[DFT-r2SCAN] Th2Cu (I4/mcm): volume per atom = 25.5 Å^3/atom; vs experiment: volume 26.00 Å³/atom (diffraction)
[SevenNet-l3i5 (machine-learned potential)] MnCd4S5 (P3m1): heat of formation = -0.63 eV/atom